{"formula": "AuNi3", "sg": "Pmmm", "xc": "PBEsol", "energy of formation [eV per atom]": 0.1}
{"formula": "GaAl3B2P6", "sg": "Cm", "xc": "PET-MAD-S 1.6 (machine-learned potential)", "energy of formation [eV per atom]": -0.4}
{"formula": "MoAs", "sg": "I41md", "xc": "MS2", "energy of formation [eV per atom]": -0.3}
{"formula": "trigonal Co1 Fe1 Ni1", "sg": "P3m1", "xc": "SCAN", "remark": "doubtful: it includes the strain energy of another functional's geometry", "energy of formation [eV per atom]": 0.0}
{"formula": "cubic Ga1 Li1", "sg": "Fd-3m", "xc": "PET-OMat-S (machine-learned potential)", "energy of formation [eV per atom]": -0.3, "expt.": "formation enthalpy = -69 kJ/mol (by direct reaction calorimetry)"}
{"formula": "orthorhombic Al1 N2 P1", "sg": "Pmma", "xc": "rev-vdW-DF2", "energy of formation [eV per atom]": -0.2}
{"formula": "trigonal As1 Ga1 In1 Sb1", "sg": "P3m1", "xc": "r2SCAN", "energy of formation [eV per atom]": -0.3}
{"formula": "Ba2AuScCl8", "sg": "P4mm", "xc": "PBE+D3(BJ)", "energy of formation [eV per atom]": -1.9}
{"formula": "orthorhombic Br1 Ca1 P1 Pb1", "sg": "Pmm2", "xc": "LAK", "energy of formation [eV per atom]": -1.0}
{"formula": "rhombohedral Ag2 Hf1 S6 W1", "sg": "R3", "xc": "rev-vdW-DF2", "remark": "doubtful: it includes the strain energy of another functional's geometry", "energy of formation [eV per atom]": -0.7}
{"formula": "rhombohedral Ag1 Cl3 Li1", "sg": "R3c", "xc": "PBEsol", "remark": "doubtful: it includes the strain energy of another functional's geometry", "energy of formation [eV per atom]": -1.0}
{"formula": "ZrCo6Ge6", "sg": "P6/mmm", "xc": "LDA", "remark": "doubtful: it includes the strain energy of another functional's geometry", "energy of formation [eV per atom]": -0.4}
{"formula": "ScSb3Se3Te3", "sg": "Cm", "xc": "LDA", "remark": "doubtful: it includes the strain energy of another functional's geometry", "energy of formation [eV per atom]": -0.4}
{"formula": "orthorhombic Ge1 O8 Si1 Sn2", "sg": "Cmm2", "xc": "rSCAN", "remark": "doubtful: it includes the strain energy of another functional's geometry", "energy of formation [eV per atom]": -2.0}
{"formula": "trigonal Cu1 S2 V1", "sg": "P-3m1", "xc": "PBE", "remark": "not the ground state", "energy of formation [eV per atom]": -0.6}
{"formula": "tetragonal Na2 Nb1 O6 Ta1", "sg": "P4/mmm", "xc": "r2SCAN", "energy of formation [eV per atom]": -2.8}